When 4H-ZnS (at a pressure of 5 GPa) is calculated with G0W0+BSE, the n(589 nm) with excitonic effects is 2.475. Experimentally, ZnS (phase not stated) at ambient pressure has a refractive index of 2.356 (Ag-activated). We ran HSE06+BSE on monoclinic Mg3BeSeTeS2 in Cm (ε_[010] = +0.8%, uniaxial) and found that its n(589 nm) with excitonic effects is 2.502. When Na6OSI2 in Fm-3m is calculated with HSE06+BSE, the n(589 nm) with excitonic effects is 2.194. We ran HSE06+BSE on Mg2GeO4 in Imma and found that its n(589 nm) with excitonic effects is 1.857. In experiments on Mg2GeO4 (Fd-3m), the refractive index is 1.769 (powder, at 589 nm, grain immersion in white light). When triclinic MgAgBO3 in P-1 is calculated with HSE06+BSE, the n(589 nm) with excitonic effects is 2.011. We ran HSE06+BSE on orthorhombic ordered Mg0.75Zn0.25O in Imm2 (at a pressure of 12 GPa) and found that its n(589 nm) with excitonic effects is 1.801. We ran HSE06+BSE on cubic SrBaFr2F6 in Fm-3m ((111) in-plane biaxial strain of -2%) and found that its n(589 nm) with excitonic effects is 1.572. We ran HSE06+BSE on rhombohedral ordered Cs0.5K0.5Br in R-3m (at a pressure of 2 GPa) and found that its n(589 nm) with excitonic effects is 1.843. When cubic BN in F-43m (ε_[001] = +1.2%, uniaxial) is calculated with HSE06+BSE, the n(589 nm) with excitonic effects is 2.252. Measurements on unstrained BN (zincblende, F-43m) find a refractive index of 2.1 (300 K). When orthorhombic CN in Pnnm (ε_[010] = -0.5%, uniaxial) is calculated with HSE06+BSE, the n(589 nm) with excitonic effects is 2.276. Experimentally, CN (Pbca) has a refractive index of 1.462 (film, at 670 nm, 100 K, two-laser interferometry). When HP3-SiS2 ((001) in-plane biaxial strain of -1.6%) is calculated with G0W0+BSE, the n(589 nm) with excitonic effects is 2.414. When cubic MgO in Fm-3m is calculated with HSE06+BSE, the n(589 nm) with excitonic effects is 1.851. When it is measured, the refractive index is 1.71 (infrared, 1-5 um). When tetragonal GaInLi2S4 in I-4 (at a pressure of 8 GPa) is calculated with HSE06+BSE, the n(589 nm) with excitonic effects is 2.408. When rhombohedral MgSiO3 in R32 is calculated with G0W0+BSE, the n(589 nm) with excitonic effects is 1.749. As measured, MgSiO3 (enstatite (orthorhombic)) has a refractive index of 1.65 (at 589 nm, single value). When 2H-AlAgO2 is calculated with G0W0+BSE, the n(589 nm) with excitonic effects is 2.338. We ran HSE06+BSE on Sc5YO9 in P3m1 and found that its n(589 nm) with excitonic effects is 2.211. We ran HSE06+BSE on orthorhombic Be4SO3 in Amm2 and found that its n(589 nm) with excitonic effects is 2.017. We ran HSE06+BSE on zinc-blende GaN and found that its n(589 nm) with excitonic effects is 2.534. As measured, it has a refractive index of 2.5 (zincblende, at 413 nm). We ran HSE06+BSE on hexagonal SrHOI in P6_3mc ((0001) in-plane biaxial strain of -2%) and found that its n(589 nm) with excitonic effects is 2.025. When MgZnO2 in C222 (on the lattice of CdZnO2) is calculated with HSE06+BSE, the n(589 nm) with excitonic effects is 2.116. We ran G0W0+BSE on 3R beta-CuCNS in R3m and found that its n(589 nm) with excitonic effects is 2.305. We ran G0W0+BSE on trigonal YLaO3 in P-3m1 and found that its n(589 nm) with excitonic effects is 2.153. We ran HSE06+BSE on trigonal SrNa2O2 in P-3m1 and found that its n(589 nm) with excitonic effects is 1.959. When rhombohedral perovskite AlLaO3 ((10-10) in-plane biaxial strain of +2.4%) is calculated with HSE06+BSE, the n(589 nm) with excitonic effects is 2.155. Measurements on unstrained AlLaO3 (R-3c) find a refractive index of 2 (single crystal, at 611 nm). When triclinic Mg6SO3Se2 in P1 is calculated with G0W0+BSE, the n(589 nm) with excitonic effects is 2.077. When cubic LuBa2PO6 in Fm-3m is calculated with HSE06+BSE, the n(589 nm) with excitonic effects is 2.110. When trigonal Y2O2Se in P-3m1 (ε_[11-20] = -3%, uniaxial) is calculated with HSE06+BSE, the n(589 nm) with excitonic effects is 2.411. When monoclinic Sn3Ca2O8 in C2/m (ε_[010] = -1%, uniaxial) is calculated with HSE06+BSE, the n(589 nm) with excitonic effects is 1.942. When double perovskite YBa2SbO6 is calculated with G0W0+BSE, the n(589 nm) with excitonic effects is 2.031. When tetragonal ZrGeO4 in I4_1md is calculated with G0W0+BSE, the n(589 nm) with excitonic effects is 2.082. When thortveitite-type In2Si2O7 (ε_[010] = -0.8%, uniaxial) is calculated with G0W0+BSE, the n(589 nm) with excitonic effects is 1.842. We ran HSE06+BSE on monoclinic ZrHfLa2O7 in Cm and found that its n(589 nm) with excitonic effects is 1.971.